Calculated properties

| Crystal | Symmetry | Case | Functional | Result | expt. |
|---|---|---|---|---|---|
| matlockite PbFCl | - | - | r²SCAN | atomic volume 20.0 Å³/atom | volume = 20.32 Å³/atom (diffraction) |
| Ru₄CuAl₅ intermetallic | P-6m2, #187 | - | MACE-MPA-0 (machine-learned potential) | lowest optical-branch frequency at the BZ center (negative for an imaginary mode) 53.93 cm^-1 | - |
| diamond-cubic Ge | - | - | PET-OMat-S (machine-learned potential) | G_H 41.73 GPa; E_Hill 100.1 GPa; elastic stiffness coefficient c11 95.86 GPa; elastic stiffness coefficient c12 35.36 GPa; elastic stiffness coefficient c44 51.76 GPa; Hill-averaged Poisson ratio 0.200 | shear modulus = 55 GPa (polycrystal, 298 K), Young's modulus = 133 GPa (single crystal, 298 K, whisker, along its axis), C11 = 129 GPa (cubic, single crystal, 298 K), C12 = 48.2 GPa (single crystal, 298 K, adiabatic), C44 = 67.1 GPa (single crystal, 298 K), Poisson's ratio = 0.278 (diamond cubic, 125 to 375 K) |
| Au3In | Pmmn | - | GGA-PBE | density of states N(E) averaged over approximately E_F ± 0.2 eV 0.312 states/eV per atom | - |
| strontium tin oxide SrSn₃O₄ | Cm, #8 | - | rev-vdW-DF2 | ΔE_f -1.69 eV/atom | - |
| scandium vanadium iridium boride ScVIr₆B | F-43m, #216 | on the lattice of ScNbIr6B | GGA-PBE | net spin moment 0.05 μB/atom | - |
| K2O6BrCl | R3m | +3.6% uniaxial strain along [1-100] | r²SCAN | calculated bandgap 4.81 eV | - |
| 24R-SiC | - | +0.8% biaxial strain in the (10-10) plane | MEAM (force field) | strain energy 1.926 meV/atom; mean in-plane stress (negative in compression) 3.693 GPa | - |
| 1T-HfSe2 | P-3m1 | at 2 GPa | r2SCAN+D3(BJ) | length of lattice vector a 3.715 angstrom; c 5.996 angstrom; calculated density 7.795 g cm⁻³; mean NN distance 2.653 angstrom; minimum first-shell coordination distance d_min of Se 2.653 angstrom; longest Se–neighbour distance in the first coordination sphere 2.653 angstrom | HfSe2 (CdI2 type, P-3m1) at ambient pressure: a = 3.741 Å; HfSe2 (P-3m1) at ambient pressure: density = 7.46 g/cm³ |
| D019 Rh₃Mo | - | - | GGA-PBE | ΔE_f -0.26 eV/atom | - |
| MgSnP2 | P3m1 | - | HSE | calculated smallest direct gap 0.276 eV | - |
| InLaSeTe | R3m, #160 | - | revTPSS | electron effective mass 0.66 m0 | - |
| wurtzite CdTe | P6₃mc, #186 | started as Cmc21 | r²SCAN | ΔE relative to the WZ phase 0.00 meV/atom | - |
| barium strontium vanadium oxide BaSrV₂O₇ | Immm, #71 | - | r²SCAN | net spin moment 0.00 μB/atom | - |
| potassium copper sulfide KCu₄S₃ | P4/mmm, #123 | - | r²SCAN | density of states N(E) averaged over approximately E_F ± 0.2 eV 0.450 states/eV per atom | - |
| ordered Ge₀.₂Si₀.₈C | R3m, #160 | +1.5% biaxial strain in the (0001) plane | PET-OMat-S (machine-learned potential) | atomic volume 11.1 Å³/atom | - |